Computed values

ZrTiCoSi2(100) surface (space group I-4m2, No. 119), d_slab = 3.8 Å by PBEsol -> D(E) averaged from about 0.2 eV below to about 0.2 eV above EF 0.954 states/eV per atom
C54 TiSi2 (space group Fddd) by LDA -> volume per atom 13.6 Å³ per atom [experimental value: volume 14.14 Å³/atom (diffraction)]
B2NP(11-20) surface (space group R3m, No. 160), d_slab = 5.8 Å by HSE06 -> calculated bandgap 2.03 eV
ZrTiH2 (space group Pmmm, No. 47), point defect H_i⁰, 32-site supercell, all Δμ = 0 relative to the elemental phases by PBEsol -> E_form -0.84 eV
tetragonal rutile SnO2, point defect v_O⁰, 24-atom supercell by HSE06@PBE -> calculated maximum gap around the Fermi energy 1.776 eV, calculated highest occupied to lowest unoccupied eigenvalue gap 1.776 eV [experimental value: SnO2 (P42/mnm): band gap 3.5 eV (n-type electrode)]
In2BAs3 (space group Imm2), (100) surface, 3.9 Å film by r2SCAN -> calculated min. direct gap 1.651 eV
TiVCo2Si2(100) surface (space group Pmn21, No. 31), d_slab = 7.2 Å by PBE -> D(E) averaged from about 0.2 eV below to about 0.2 eV above EF 1.162 states/eV per atom
Te(100) surface (space group Cmmm, No. 65), d_slab = 4.5 Å by optB88-vdW (remark: doubtful) -> D(E) averaged from about 0.2 eV below to about 0.2 eV above EF 1.189 states/eV per atom
orthorhombic NiGe(001) surface, d_slab = 5.7 Å by BLYP (remark: doubtful: it includes the strain energy of another functional's geometry) -> surface energy 0.97 J/m2
Nb2W3 (space group Fmmm, No. 69) by PET-MAD-S 1.6 (machine-learned potential) -> lowest optical-branch frequency at the BZ center (negative for an imaginary mode) 59.46 cm^-1
B3Sb2As(100) surface (space group Imm2, No. 44), d_slab = 5.4 Å by optB86b-vdW (remark: doubtful: it includes the strain energy of another functional's geometry) -> surface energy 1.45 J/m2
CdBrI (space group P3m1), sheet, 4 layers by PBE+D3 -> calculated min. direct gap 1.631 eV